Calculated properties

Compound; Symmetry; Case; expt.; Functional; Remark; Result
As2GaIn3Sb2(010) surface; Cm; 4.4 Å thick; -; DFT (r2SCAN); -; "mean nearest-neighbour distance 2.566 Å; geometric slab thickness excluding atomic radii 2.955 Å; shortest nearest-neighbor distance 2.431 Å"
IrPtSi2 (iridium platinum silicide); Pmc21; (010) facet, 12.0 Å thick; -; DFT (PBEsol); -; "mean nearest-neighbour distance 2.381 Å; geometric slab thickness excluding atomic radii 10.79 Å; shortest nearest-neighbor distance 2.335 Å"
Ge2HfN8Si2Sn; Pm; -; -; GLLB-SC; doubtful; hole effective mass (harmonic mean over directions) 1.804 m_e
MoSeTe; R3m; free-standing 2D crystal, 1L; -; PBE+D3(BJ); -; "mean nearest-neighbour distance 2.600 Å; vertical distance between the top and bottom atoms 3.498 Å; cell length a 3.392 Å"
CdHgSSe; R3m; (11-20) surface, 8.6 Å film; -; PBE+D3; -; computed energy gap 1.09 eV
CrP2Se8V; C2; free-standing 2D crystal, 2-layer-thick film; -; hybrid DFT (HSE06); -; computed energy gap 1.16 eV
gallium(III) phosphate(100) surface; I-4; 7.4 Å thick; -; DFT (PBE); doubtful: it includes the strain energy of another functional's geometry; surface energy per unit area 0.88 J/m^2
SrInSn intermetallic; P63/mmc; neutral vacant Sn site, 36-site supercell, all Δμ = 0 relative to the elemental phases; -; SevenNet-l3i5+D3(BJ) (machine-learned potential); -; formation energy 1.05 eV
K2AuAs; Cmcm; -; -; PET-OMAD-S+D3(BJ) (machine-learned potential); -; formation energy -0.48 eV/atom
ZrMoSe2Te2; P3m1; As substituting for Se (next to 3 Zr), 1 in 8; -; rev-vdW-DF2; -; N(E) within ~0.4 eV of E_F 0.417 states/eV per atom
CdHgIn2Al2O8; Pm; -; -; PW91; doubtful: it includes the strain energy of another functional's geometry; formation energy -1.77 eV/atom
GeO8Ti3; Immm; -; -; DFT (PBE); -; volume per atom 10.5 Å3/atom
In2Ga4Se3S3; Cm; -; -; PET-OMat-S+D3(BJ) (machine-learned potential); -; volume per atom 24.5 Å3/atom
Ti2SiGe; P21/m; -; -; DFT-LDA; -; N(E) within ~0.4 eV of E_F 0.453 states/eV per atom
wurtzite GaP; P63mc; (10-10) surface, 6.6 Å film; GaP (P63mc): band gap 2.19 eV (nanostructure, film, 10 K, photoluminescence excitation); HSE06@PBE; -; computed minimum vertical band gap 2.390 eV
K2NbO6Sb; Pmm2; neutral vacant K site, 40-atom host supercell; -; r2SCAN+rVV10; doubtful: the moment doesn't fit the electron count, so bands are partly filled on this k-mesh; "total spin moment m_s of the cell 0.701 Bohr magnetons; maximum site-projected spin moment 0.051 Bohr magnetons"